DFT results

TiPt4Pd3Si8 (Pm, #6), point defect V_Si× (site 2 of 8), 32-atom cell, from the pure elements; DFT-PBEsol; E_f: 1.3 eV
CaHOF(100) surface (Pmn2_1, #31), 10.6 Å film; hybrid DFT (HSE06); electron affinity χ: 1.2 eV
LaScO3 (P2_1/m, #11); r2SCAN+rVV10; atomic volume: 16 Å^3/atom [observed: LaScO3 (Pnma): volume = 13.31 Å³/atom (diffraction)]
Ag5Al2(10-11) surface (R-3m, #166), 7.5 Å film; DFT (r2SCAN) (remark: doubtful: the cells may differ in a second way, such as a distortion that only some of them made, so their differences needn't come from the stated change); work function: 4.3 eV
ZnO2 (Pa-3); HSE12; calculated bandgap: 5.1 eV [observed: ZnO2 (Pa-3): band gap = 4.6 eV (nanostructure, optical absorption)]
SnSi6C(010) surface (Cm, #8), 5.5 Å film; TM; VBM depth below vacuum: 4.9 eV
Rh3Ga2Al2 (R-3m, #166); r2SCAN+SOC; atomic volume: 15 Å^3/atom
CeZn2Al2(100) surface (I4/mmm, #139), 4.2 Å film; DFT-PBEsol; work function: 4.1 eV
Rh5In6 (Immm), (001) surface, 6.8 Å film; hybrid DFT (HSE06) (remark: doubtful: it includes the strain energy of another functional's geometry); surface energy σ: 1.2 J/m²
AgBi3O4Br2 (Amm2, #38), point defect Ge_Bi (site 2 of 3), 1 in 9; hybrid DFT (HSE06); calculated largest eigenvalue gap in the neighborhood of the Fermi level: 1.739 eV; calculated HOMO-LUMO gap: 1.739 eV; net μ_spin per cell: 1 μ_B; largest local magnetic moment (spin contribution): 0.195 μ_B
Fe3Co2Pt3Ni4 (Pm, #6), point defect V_Pt× (next to 3 Co, 4 Fe, 1 Ni and 4 Pt), 24-atom cell, from the pure elements; TM (remark: doubtful: it includes the strain energy of another functional's geometry); E_f: 2.2 eV
Ba2CaRuO6 (I4/m, #87); MS1 (remark: not the ground state); DOS near EF (about ±0.4 eV): 0.338 states/eV per atom; spin polarization near the Fermi level: 96.29 %; largest local magnetic moment (spin contribution): 1.359 μ_B
CaPd2Sb (Pnma, #62), point defect La_Ca, 1 in 8; DFT-PBEsol; energy of substitution: -0.5 eV
Sn3Ge6Si14P (P1, #1), far pair; hybrid DFT (HSE06); calculated largest eigenvalue gap in the neighborhood of the Fermi level: 0.619 eV; calculated HOMO-LUMO gap: 0.000 eV
Ca3IrSn3(110) surface (C2/m, #12), 8.4 Å film; DFT-PBEsol; surface energy σ: 0.9 J/m²
CdAlCl4 (P-1), sheet, 1 layer; r2SCAN+D3(BJ); electron affinity χ: 3.1 eV
HfFePdAl (I-4m2, #119), point defect Pd_Hf×, 32-atom cell; MS0; DOS near EF (about ±0.4 eV): 0.414 states/eV per atom; net μ_spin per cell: 0.000 μ_B; largest local magnetic moment (spin contribution): 2.187 μ_B
Rh2PtNi (P4/mmm, #123), point defect Fe_Ni, 1 in 8; DFT (r2SCAN); DOS near EF (about ±0.4 eV): 1.106 states/eV per atom; spin polarization near the Fermi level: -30.88 %; net μ_spin per cell: 19.66 μ_B; largest local magnetic moment (spin contribution): 3.394 μ_B
Mn5ZnGa4 (P4/mmm, #123), point defect Ge_Ga (site 1 of 2), 5% Ge; DFT-PBEsol; a: 2.676 Å; c: 17.75 Å; mean dopant–neighbour distance over the 12 closest atoms: 2.624 Å; per-atom volume change ΔV/V0: 0.130 %
BaAg2In2(100) surface (P4/nmm, #129), 9.5 Å film; hybrid DFT (HSE06) (remark: doubtful: it includes the strain energy of another functional's geometry); surface energy σ: 0.6 J/m²
Cs3Li2Br5 (Cm, #8), point defect S_Br (3-fold site), 1 in 15; DFT-PBEsol; net μ_spin per cell: 1 μ_B; largest local magnetic moment (spin contribution): 0.538 μ_B
Cd2Zn5HgS2Te6 (Amm2, #38); TPSSh; calculated bandgap: 1.4 eV
NbRh8 (I4/mmm), (100) surface, 8.1 Å film; HISS; calculated bandgap: 0.0 eV
Ti2RuNi2Al5(101) surface (P4/mmm, #123), 8.6 Å film; HISS (remark: doubtful: it includes the strain energy of another functional's geometry); surface energy σ: 2.5 J/m²